crystal & space group & system & method & remark & result & observed \\
\hline
rhombohedral ZnSe & No. 160 & - & PET-OMat-S+D3(BJ) (machine-learned potential) & - & volume 22.7 Å3/atom & ZnSe (F-43m): volume = 22.76 Å³/atom (diffraction) \\
orthorhombic NaCoF$_3$ & No. 63 & (1 1 0) slab, thickness t = 5.7 Å & DFT (r2SCAN) & - & electron affinity 3.11 eV & - \\
orthorhombic Sc$_4$BiTe$_3$ & No. 25 & - & DFT (PBEsol) & - & DOS near E$_F$ (about ±0.4 eV) 0.658 states/eV per atom & - \\
Hf3Se & I-4 & (100) surface, 10.8 Å film & hybrid DFT (HSE06) & doubtful: it includes the strain energy of another functional's geometry & surface energy per unit area 1.90 J/m² & - \\
monoclinic Ti$_3$Rh$_2$Pt$_2$ & No. 12 & point defect Fe$_{\mathrm{Pt}}$, 1 of 8 replaced & r2SCAN+rVV10 & - & DOS near E$_F$ (about ±0.4 eV) 0.688 states/eV per atom & - \\
Nb6PtGa & I4/mmm & - & PET-MAD-S 1.6 (machine-learned potential) & - & formation energy -0.30 eV/atom & - \\
tetragonal Ru$_5$Sn$_7$ & No. 107 & point defect Bi$_{\mathrm{Sn}}$ (site 3 of 3), 14.3% Bi doping & DFT (LDA) & doubtful: the average over energy may be far from the value at the Fermi level itself, and can even change the other way & DOS near E$_F$ (about ±0.4 eV) 0.734 states/eV per atom & - \\
rhombohedral Mn$_3$Cu$_3$Se$_8$ & No. 166 & point defect v$_{\mathrm{Cu}}$[0] (6-fold site), 28 atoms per supercell, pure elements as reference & DFT (PBEsol) & - & energy of formation 0.98 eV & - \\
c-Zr$_3$N$_4$ & - & point defect Ni$_{\mathrm{Zr}}$, 1 of 12 replaced & hybrid DFT (HSE06) & - & calculated largest eigenvalue gap in the neighborhood of the Fermi level 0.330 eV; calculated highest occupied to lowest unoccupied eigenvalue gap 0.000 eV & undoped Zr3N4 (cubic Th3P4 type, I-43d): band gap = 1.6 eV (direct; spectroscopy combined with theory, soft X-ray spectroscopy) \\
WC-type HfS & - & (11$\bar{2}$0) slab, thickness t = 10.1 Å & WC & - & DOS near E$_F$ (about ±0.2 eV) 0.776 states/eV per atom & - \\
SnGe9Si6 & R3m & neutral Ge vacancy (site 8 of 9), 48-atom cell & DFT (r2SCAN) & - & average nearest-neighbor outward relaxation at the defect site -0.309 Å; max. displacement of host atoms 0.367 Å & - \\
Pd6AgSb & P4/mmm & neutral Ag vacancy, 32-atom cell & DFT (r2SCAN) & - & average nearest-neighbor outward relaxation at the defect site -0.042 Å; max. displacement of host atoms 0.047 Å & - \\